Task: estimate the hybrid DFT (HSE06) result for tetragonal FeInRh2 in P4/mmm (external pressure of 9 GPa).
Answer: DOS near EF (about ±0.2 eV) 0.172 states/eV per atom, spin polarization ratio near the Fermi energy 42.38 % and highest spin magnetic moment among all atomic sites 3.725 μ_B

Task: estimate the DFT (r2SCAN) result for tetragonal LaNb4Ru6Y in I4/mmm.
Answer: V/N 17.6 Å³ per atom

Task: estimate the DFT (r2SCAN) result for YHfP2 in R-3m.
Answer: lattice constant a 3.827 Å, unit cell dimension c 18.97 Å, density ρ 6.820 g cm⁻³ and mean nearest-neighbour (NN) spacing 2.683 Å

Q: What does r²SCAN+SOC give for hexagonal C2MoSc in P6_3/mmc?
A: The E_form is -0.52 eV/atom.

Q: What does DFT (LDA) give for orthorhombic GePb4Sn3 in Cmm2?
A: The bulk elastic modulus is 41 GPa.

Q: What does PET-OMAD-S (machine-learned potential) give for trigonal Ge8PbSi3 in P3m1?
A: The E_form is 0.11 eV/atom.

Task: estimate the BEEF-vdW result for alpha′-Ag3In in Pm-3m ([111] axis strained uniaxially by -1%) (remark: doubtful: the k-mesh, or the interpolation on it, may be too coarse).
Answer: total energy per atom referenced to zero strain 0.042 meV/atom and applied uniaxial stress (σ > 0 for tension) -0.296 GPa

Task: estimate the DFT (PBEsol) result for orthorhombic AlAs2Ga3Sb2 in Pmm2.
Answer: lowest optical-branch frequency at the BZ center (negative for an imaginary mode) 49.33 cm⁻¹

Task: estimate the hybrid DFT (HSE06) result for CaLa2Se3 in P-3m1.
Answer: V/N 27.6 Å³ per atom

Task: estimate the ωB97X result for tetragonal Al2InN3 in I-4m2 (external pressure of 5 GPa).
Answer: computed minimum direct band gap 8.260 eV

Q: What does DFT (PBEsol) give for tetragonal Au2Ni in I4/mmm (remark: doubtful: the average over energy may be far from the value at the Fermi level itself, and can even change the other way)?
A: The DOS near EF (about ±0.2 eV) is 0.903 states/eV per atom and the average electron speed at the Fermi level is 3.455 10⁵ m/s.

Q: What does MACE-MPA-0 (machine-learned potential) give for BaCa2LaAu in P4/mmm?
A: The E_form is -0.28 eV/atom.

Q: What does vdW-DF2 give for Cd2Hg2ZnSe5 in Cm?
A: The E_form is -0.39 eV/atom.

Task: estimate the EAM (force field) result for orthorhombic MoNi5 in Cmmm (external pressure of 8 GPa) (remark: without LO-TO splitting).
Answer: highest-frequency Γ mode without LO–TO splitting 337 cm⁻¹

Task: estimate the PET-MAD-S 1.6 (machine-learned potential) result for Al5Ge in Cmmm (remark: without LO-TO splitting).
Answer: highest-frequency Γ mode without LO–TO splitting 305 cm⁻¹

Task: estimate the SG4 result for Ca3AlN3 in P4/mmm (+2% uniaxial strain along [001]).
Answer: V/N 16.0 Å³ per atom

Q: What does DFT (r2SCAN) give for orthorhombic Au5Cr in Cmmm ((001)-plane biaxial strain: -1.5%)?
A: The magnetization M is 0.00 μB/atom.

Task: estimate the DFT (r2SCAN) result for tetragonal Al4CuPt2 in P4/mmm.
Answer: DOS near EF (about ±0.2 eV) 0.284 states/eV per atom

Q: What does PBEsol+DMFT give for hexagonal LiTe2V in P6_3/mmc (in the unit cell of LiNbTe2)?
A: The largest long-lived d-shell local moment in the paramagnetic state is 0.922 μ_B and the maximum instantaneous local moment of a d shell is 2.227 μ_B.

Task: estimate the MACE-MPA-0 (machine-learned potential) result for orthorhombic B2Co2MnNi in Fmm2 (remark: without LO-TO splitting).
Answer: highest-frequency Γ mode without LO–TO splitting 498 cm⁻¹

Task: estimate the WC result for triclinic CsF6GaRb2 in P-1 (remark: doubtful).
Answer: hole effective mass (harmonic mean over directions) 4.325 m₀

Q: What does BEEF-vdW give for orthorhombic Mo2PbSn3 in Fmm2?
A: The V/N is 22.0 Å³ per atom.

Task: estimate the hybrid DFT (HSE06) result for monoclinic As3Be2PSn2 in C2.
Answer: computed electronic band gap 1.36 eV

Q: What does DFT (PBEsol) give for perovskite calcium tin oxide?
A: The V/N is 12.4 Å³ per atom.
Experimentally, it has a volume of 12.42 Å³/atom (diffraction).

Q: What does DFT (PBEsol) give for monoclinic HfMo2Nb in Pm?
A: The DOS near EF (about ±0.2 eV) is 0.956 states/eV per atom, the average electron speed at the Fermi level is 4.551 10⁵ m/s, the isotropic shear modulus μ (Hill approximation) is 65.73 GPa, the VRH Young's modulus is 177.2 GPa, the Drude ħω_p (rms average over x, y and z) is 6.692 eV and the directionally averaged resistivity–mean free path product is 6.599 10⁻¹⁶ Ω m².

Task: estimate the HSE06+BSE result for rhombohedral magnesia in R3m.
Answer: binding energy Eb of the lowest-energy direct exciton 0.666 eV, optical gap (lowest bright exciton) 4.566 eV and refractive index at λ = 589 nm from the Bethe–Salpeter equation 1.750
In the lab, MgO (Fm-3m) shows an exciton binding energy of 80 meV, or 0.08 eV. In the lab, MgO (fcc, Fm-3m) shows a refractive index of 1.736 (at 589 nm).

Task: estimate the DFT (PBEsol) result for orthorhombic AsGaInSb in Pmm2 ([100] axis strained uniaxially by -3%).
Answer: total energy per atom referenced to zero strain 5.526 meV/atom and applied uniaxial stress (σ > 0 for tension) -2.130 GPa

Q: What does hybrid DFT (HSE06) give for monoclinic InN6Y5 in P2/m ((010) in-plane biaxial strain of +2.4%, no out-of-plane cell relaxation)?
A: The mean nearest-neighbour (NN) spacing is 2.433 Å, the shortest Y–X distance (X in the first shell) is 2.427 Å and the maximum first-shell Y–neighbour separation r_max is 2.512 Å.

Task: estimate the HSEsol result for tetragonal AuPd4 in I4/mmm.
Answer: V/N 15.0 Å³ per atom

Task: estimate the DFT (r2SCAN) result for orthorhombic Hf2OPbS5Sr in Imm2.
Answer: CBM effective mass 0.40 m₀

Task: estimate the DFT (LDA) result for tetragonal Fe5Ni in P4/mmm ([001] axis strained uniaxially by +1.5%) (remark: not the ground state).
Answer: magnetization M 2.13 μB/atom

Q: What does DFT (PBEsol) give for Sc4Se5S in Pm (remark: doubtful)?
A: The ε∞ (isotropic average) is 9.344 and the directionally averaged long-wavelength refractive index is 3.057.